Calculated properties

With PBEsol, we obtain for trigonal Mn2TeSe (P3m1, trigonal) (magnetic ordering: ferromagnetic) a volume of 27 Å³/atom. With PBEsol, we obtain for C1b MnPtSn (at 3 GPa) a volume of 19 Å³/atom. As measured, MnPtSn (F-43m) at ambient pressure has a volume of 20.48 Å³/atom (diffraction). With PBE, we obtain for cubic ZnTiAg2 intermetallic (Fm-3m, cubic) a volume of 17 Å³/atom. Calculations on cubic LiPt2 intermetallic (Fd-3m, cubic) with PBE (remark: without LO-TO splitting) yield a highest optical phonon frequency at Γ of 264 1/cm. Calculations on trigonal magnesium mercury selenide MgHgSe2 (P3m1, trigonal) with r2SCAN+D4 (remark: without LO-TO splitting) yield a highest optical phonon frequency at Γ of 275 1/cm. With PBEsol, we obtain for vacancy-ordered double perovskite cesium hexachlorotellurate(IV) a lattice constant a of 10.44 Å, a mass density of 3.538 g/cm^3, a mean nearest-neighbour distance of 2.800 Å, a shortest bond length from Cl to its first coordination sphere of 2.546 Å and a longest Cl–neighbour distance in the first coordination sphere of 2.546 Å. Measurements on Cs2TeCl6 (Fm-3m) find a = 10.47 Å (K2PtCl6 type (J1_1)) and a density of 3.5 g/cm³ (K2PtCl6 type, 298 K, pycnometry in CCl4). Calculations on trigonal magnesium cadmium telluride MgCdTe2 (P3m1, trigonal) (-0.75% isotropic strain within the (0001) plane) with PBE+SOC yield a hole effective mass (harmonic mean over directions) of 0.253 m_e. Calculations on hexagonal Au2Ag intermetallic (P63/mmc, hexagonal) with PBE+D4 yield a formation energy per atom of 0.0 eV/atom. With PBE+D3, we obtain for β-Si3N4 (P63/m) (+0.8% biaxial strain in the (0001) plane) a strain energy E_s of 2.279 meV/atom and an average in-plane stress (σ_xx + σ_yy)/2 (tensile > 0) of 4.288 GPa. Calculations on tetragonal NbSF2 (P4/mmm, tetragonal) (-1.5% isotropic strain within the (001) plane) with revPBE yield a volume of 20 Å³/atom. Calculations on hexagonal boron nitride with rev-vdW-DF2 yield a lattice constant a of 2.513 Å, a unit-cell parameter c of 6.567 Å, a mass density of 2.296 g/cm^3 and a mean nearest-neighbour distance of 1.451 Å. Experimentally, BN (P63/mmc) has a = 2.51, c = 6.69 Å (hexagonal, graphite type, 298 K) and a density of 2.27 g/cm³ (h-BN). Calculations on NbWMo (P3m1) (-1% biaxial strain in the (0001) plane) with PBEsol yield a lattice constant a of 4.439 Å, a unit-cell parameter c of 2.792 Å, a mass density of 12.99 g/cm^3, a mean nearest-neighbour distance of 2.721 Å, a shortest bond length from Mo to its first coordination sphere of 2.720 Å and a longest Mo–neighbour distance in the first coordination sphere of 2.792 Å. Calculations on orthorhombic V2Cd10Al3 intermetallic (Pnnm, orthorhombic) with PBE yield a lattice constant a of 11.90 Å, a cell parameter along the b axis of 17.29 Å and a unit-cell parameter c of 3.010 Å. Calculations on rhombohedral rubidium cadmium phosphide RbCd4P3 (R-3m, rhombohedral) with PET-OMat-S (machine-learned potential) (remark: without LO-TO splitting) yield a highest optical phonon frequency at Γ of 259 1/cm. With CHGNet 0.3.0 (machine-learned potential), we obtain for triclinic AlCu intermetallic (P-1, triclinic) (+2% strain applied along the [001] axis) a volume of 14 Å³/atom. In experiments on unstrained AlCu (C2/m), the volume is 14.03 Å³/atom (diffraction). Calculations on rhombohedral PbSi4C5 (R3m, rhombohedral) (-1.2% isotropic strain within the (0001) plane) with PBE+D3 yield a strain energy E_s of 5.332 meV/atom and an average in-plane stress (σ_xx + σ_yy)/2 (tensile > 0) of -6.117 GPa. Calculations on MgGeO3 (C2/m) with PBE yield an average Ge-site bond length (4 nearest neighbors) of 1.796 Å. With PBE, we obtain for FeYAsS (P4/nmm) a formation energy per atom of -0.9 eV/atom. With LDA, we obtain for rhombohedral scandium gallium oxide Sc3GaO6 (R3, rhombohedral) (at 8 GPa) a volume strain ε_V of -3.592 %. With GFN1-xTB (tight binding), we obtain for 2H-SiGe (+1.5% isotropic strain within the (0001) plane) a hole effective mass (harmonic mean over directions) of 0.225 m_e, a strain energy E_s of 5.112 meV/atom and an average in-plane stress (σ_xx + σ_yy)/2 (tensile > 0) of 2.305 GPa. Calculations on trigonal Nb2Mo2CN3 (P3m1, trigonal) with vdW-DF yield a near-Fermi-level density of states (DOS, window half-width ≈ 0.2 eV) of 0.289 states/eV per atom. With r2SCAN, we obtain for hexagonal copper magnesium phosphide CuMg4P3 (P-6m2, hexagonal) (at 1 GPa) a volume of 18 Å³/atom. With RPBE, we obtain for B2 MgY (Pm-3m) (started as Pmma) a volume of 29 Å³/atom. Experiment gives it a volume of 27.20 Å³/atom (diffraction). Calculations on cubic zinc nickel oxide ZnNi2O4 (Fd-3m, cubic) (AFM, alternating (001) planes) with revPBE yield a near-Fermi-level density of states (DOS, window half-width ≈ 0.4 eV) of 0.570 states/eV per atom and a maximum local spin moment of 0.797 Bohr magnetons.